Calculated properties

crystal & space group & system & functional & remark & result & observed \\
\hline
Al2SeS & P-6m2 & - & r²SCAN+rVV10 & - & mh* (harmonic average over directions) 0.587 m_e & - \\
InGaAl2O6 & R3 & - & DFT (PBEsol) & - & lowest optical phonon frequency at Γ (imaginary shown as negative) 157.4 1/cm; ⟨ε∞⟩ 3.954; static refractive index n(0) averaged over directions 1.988; birefringence (ne − no) -0.006 & - \\
ordered In0.5Ga0.5O & P63/mmc & - & DFT (PBE) & - & mean atomic volume 13.3 A^3/atom & - \\
gaspéite (nickel carbonate) & - & - & DFT (PBEsol) & not the ground state & largest atomic spin magnetic moment 1.586 μB & ordered moment = 1.9 μB (for Ni, at 4.5 K, by neutron diffraction, on a powder) \\
SnSi3C2Ge2 & P3m1 & - & revPBE+D3(BJ) & - & lowest optical phonon frequency at Γ (imaginary shown as negative) 56.31 1/cm & - \\
HfTi3V2N6 & Pmm2 & - & GFN1-xTB (tight binding) & - & mean atomic volume 8.6 A^3/atom & - \\
ordered MoSe1.75S0.25 & - & free-standing 2D crystal, biaxial strain ε∥ = -1% & GFN1-xTB (tight binding) & - & strain energy 1.973 meV/atom; average in-plane stress (tensile positive) -0.992 N/m & - \\
TiSSe & - & free-standing 2D crystal, uniaxial ΔL/L0 = -1.2% along the in-plane direction orthogonal to a shortest lattice vector & DFT (PBEsol) & - & electronic density of states near the Fermi level (within about 0.2 eV) 0.225 states/eV per atom; strain energy 1.181 meV/atom; uniaxial stress as force per unit width (positive for tension) -0.860 N/m & - \\